Q: What does MACE-MPA-0 (machine-learned potential) give for Co4Pt5Cu (space group P4/mmm)?
A: The E_form is -0.1 eV per atom.

Q: What does PBEsol give for Mg2Pd4Sn3 (space group C2/m)?
A: The E_form is -0.6 eV per atom.

Task: estimate the PET-OMat-S (machine-learned potential) result for RhCu2Al3 (space group P-3m1).
Answer: E_form -0.5 eV per atom

Q: What does SOGGA give for HfZrTi2Te6 (space group Pm)?
A: The E_form is -0.8 eV per atom.

Task: estimate the HSE06 result for Zn3CdSi4As8 (space group C2).
Answer: E_form -0.3 eV per atom

Q: What does PBEsol give for Mg8ScPt6 (space group R-3)?
A: The E_form is -0.7 eV per atom.

Task: estimate the HSE06 result for ZrV2Ga4 (space group I4/mmm).
Answer: E_form -0.5 eV per atom

Q: What does HSE06 give for TiAu2Zn2 (space group Cmcm) (remark: doubtful: it includes the strain energy of another functional's geometry)?
A: The E_form is -0.3 eV per atom.

Task: estimate the AM05 result for Ta5Nb2N7 (space group P-6m2) (remark: doubtful: it includes the strain energy of another functional's geometry).
Answer: E_form -1.5 eV per atom

Q: What does HSE06 give for Sn2Te5 (space group C2/m)?
A: The E_form is -0.1 eV per atom.

Task: estimate the PBEsol result for YZn2O6 (space group P-31m).
Answer: E_form -1.1 eV per atom

Task: estimate the PBEsol result for BaPb3Se3S (space group I4/mmm).
Answer: E_form -0.9 eV per atom

Q: What does r2SCAN give for Rb6Tl3As2P (space group C2)?
A: The E_form is -0.4 eV per atom.

Task: estimate the PBEsol result for Sc2Au3Ag (space group P4mm).
Answer: E_form -0.7 eV per atom

Task: estimate the HSE06 result for PtPdZn4 (space group C2/m) (remark: doubtful: it includes the strain energy of another functional's geometry).
Answer: E_form -0.5 eV per atom

Task: estimate the r2SCAN result for ordered In0.2Ga0.8P (space group R3m) (remark: doubtful: it includes the strain energy of another functional's geometry).
Answer: E_form -0.5 eV per atom

Task: estimate the BEEF-vdW result for AuIn8 (space group I4/mmm) (remark: doubtful: it includes the strain energy of another functional's geometry).
Answer: E_form 0.0 eV per atom

Q: What does MACE-MPA-0 (machine-learned potential) give for Fe4Ni (space group R-3m)?
A: The E_form is 0.1 eV per atom.

Q: What does PBEsol give for Y3AuZn2AlGa2 (space group Amm2)?
A: The E_form is -0.6 eV per atom.

Q: What does optB88-vdW give for Hf2AlGe4 (space group P-4m2) (remark: doubtful: it includes the strain energy of another functional's geometry)?
A: The E_form is -0.3 eV per atom.

Q: What does optB88-vdW give for Cd6S5O (space group R3) (remark: doubtful: it includes the strain energy of another functional's geometry)?
A: The E_form is -0.9 eV per atom.

Q: What does PET-OMAD-S (machine-learned potential) give for a nanosheet of CuZnBi (space group Cmcm) (1 ML) (remark: doubtful: it includes the strain energy of another functional's geometry)?
A: The E_form is 0.0 eV per atom.

Q: What does optB88-vdW give for La3NiIr2Zn3 (space group P-62m) (remark: doubtful: it includes the strain energy of another functional's geometry)?
A: The E_form is -0.6 eV per atom.

Q: What does LDA give for Cs3RbMg4P4 (space group I4mm) (remark: doubtful: it includes the strain energy of another functional's geometry)?
A: The E_form is -0.7 eV per atom.

Task: estimate the revTPSS result for AgInTeS (space group I2_12_12_1) (remark: doubtful: it includes the strain energy of another functional's geometry).
Answer: E_form -0.2 eV per atom

Task: estimate the PET-OMat-S (machine-learned potential) result for SrNi2Ge (space group R-3m).
Answer: E_form -0.4 eV per atom

Q: What does PBEsol give for K2LaBiSe4 (space group P2/m)?
A: The E_form is -1.3 eV per atom.

When TiCo (Pm-3m) is measured, the formation enthalpy is -82.6 kJ/mol (298 K, direct synthesis calorimetry).
Q: What does LDA give for TiCo (space group Pnma) (remark: doubtful: it includes the strain energy of another functional's geometry)?
A: The E_form is -0.4 eV per atom.

Task: estimate the HSE06 result for IrCoNiAl3 (space group Amm2) (remark: doubtful: it includes the strain energy of another functional's geometry).
Answer: E_form -0.8 eV per atom

Q: What does HSE06+D3(BJ) give for NiN2S2 (space group C2/m)?
A: The E_form is -0.2 eV per atom.

Task: estimate the r2SCAN result for ordered PuAs0.25P0.75 (space group Pm-3m).
Answer: E_form -1.5 eV per atom

Task: estimate the SevenNet-l3i5 (machine-learned potential) result for MnPt3Cu (space group Cmcm) (remark: not the ground state).
Answer: E_form -0.2 eV per atom